Simulation summary

HfLuB4 (No. 47) was studied in r2SCAN (remark: without LO-TO splitting), where its highest zone-center phonon frequency equals 808 cm-1.
CuGeNS (No. 186) was studied in SevenNet-0 (machine-learned potential), where its volume equals 19.5 Å³/atom.
Within PBEsol, SrCaPt3Zn (No. 160) is found to have a density of states within about 0.2 eV of the Fermi level of 0.288 states/eV per atom, a shear modulus (Hill average) of 49.60 GPa, a Young's modulus (Hill average) of 130.6 GPa, an elastic constant C11 of 210.7 GPa, an elastic constant C12 of 76.80 GPa and an elastic constant C13 of 76.02 GPa.
MgPt2In (No. 63) was studied in SevenNet-0 (machine-learned potential) (remark: without LO-TO splitting), where its highest zone-center phonon frequency equals 265 cm-1.
V2WGe2Si4 (No. 21) was studied in PBEsol+DMFT, where its largest lasting moment of a d shell in the paramagnet equals 0.241 μB, its largest instantaneous moment of a d shell equals 1.851 μB and its mass enhancement of the quasiparticles equals 1.216.
spinel Mg2GeO4 (pressure: 3 GPa) was studied in PBEsol, where its volume equals 9.9 Å³/atom. When Mg2GeO4 (Fd-3m) at ambient pressure is measured, the volume is 10.01 Å³/atom (diffraction).
Within TPSSh, AlBAs2 (No. 115) (ε_[001] = +0.8%, uniaxial) is found to have a theoretical smallest direct gap of 1.382 eV.
GaAl3N4 (No. 160) (+1% (0001) biaxial strain) was studied in PBEsol, where its theoretical smallest direct gap equals 3.013 eV. When Al0.75Ga0.25N (alloy, wurtzite, P63mc) is measured, the band gap is 5.25 eV (film, 300 K, deep-UV photoluminescence).
Within HSE06, LaNiGe2Sn (No. 107) is found to have a lowest optical phonon at the zone centre (negative if imaginary) of 84.63 cm⁻¹.
Within optB88-vdW, NaBaAs (No. 216) is found to have a volume of 35.1 Å³/atom.
ZrRhAs (No. 216) was studied in r2SCAN+D3(BJ)-ATM, where its volume equals 18.5 Å³/atom.
SrCa3S4 (P4/mmm) (+0.75% uniaxial strain along [110]) was studied in r2SCAN, where its volume equals 24.4 Å³/atom.